Computed values

Crystal  Symmetry  System  measured  Method  Result
FeBi3O7  P21  -  -  r²SCAN+U  G 51 GPa; modulus of elasticity in tension 130 GPa
AgCdAlTe3  Cm  -  -  r²SCAN+rVV10  atomic volume 31.7 A^3/atom
ZnNbTi2  P4/mmm  double counting: fixed, bands: pbesol, kelvin: 600  -  PBEsol+DMFT at 600 K with a fixed double counting, paramagnetic  DMFT bandgap Eg in the PM phase 0.0 eV; mass renormalisation factor within DMFT 1.16; γ_DMFT per f.u. 16.5 mJ/(mol K²); maximum persistent local moment μ_loc (one Cartesian component, paramagnetic DMFT) 0.19 Bohr magnetons; maximum root-mean-square z component of the instantaneous local moment in DMFT 1.76 Bohr magnetons
Ti2ZrN  C2/m  -  -  DFT (r2SCAN)  atomic volume 15.4 A^3/atom
SnGaCo  Pnma  -  -  DFT (r2SCAN)  crystal density 8.21 g/cm^3; formation energy ΔEcp relative to the most competing phases 107 meV/atom; E_coh 3.63 eV per atom; density of states at the Fermi energy 0.54 per eV per atom
C6H14N4  P21/c  -  -  r²SCAN+rVV10  net magnetization 0.00 μB/atom
AgCuS  Pnma  -  -  HSE06+D3  heat of formation -0.17 eV per atom
Rh3NiHo4  Pmmm  -  -  DFT (r2SCAN)  crystal density 11.14 g/cm^3; formation energy ΔEcp relative to the most competing phases 17 meV/atom; density of states at the Fermi energy 0.50 per eV per atom
NiNdCaO4  I4mm  -  -  DFT (r2SCAN)  K0 166 GPa
Hf2Mn3Ni  R-3m  -  -  DFT (r2SCAN)  K0 112 GPa
Pd7HfAs2  I4/mmm  -  -  r²SCAN+rVV10  heat of formation -0.58 eV per atom
Cd4HgTe5  R3m  -  Cd4HgTe5 (alloy, F-43m): band gap = 1.05 eV (300 K, optical transmission)  G0W0@r²SCAN  minimum direct band gap Eg (G0W0 on r2SCAN) 1.11 eV; G₀W₀/r²SCAN gap difference Eg(direct) − Eg(fundamental) 0.00 eV
Al2Ge2O7  C2/c  -  -  AFQMC on the volume (against r²SCAN)  volume correction ΔV/V from AFQMC 0.2 %
alpha-V2Cu3O8  P-1  -  -  r²SCAN+rVV10  G 37 GPa; modulus of elasticity in tension 97 GPa
Al16Fe7Ti6(111) surface  Fm-3m  -  -  DFT (r2SCAN)  γ_surf 1.94 J/m2
Si2BP  Cc  -  -  r²SCAN+rVV10  calculated bandgap energy 0.36 eV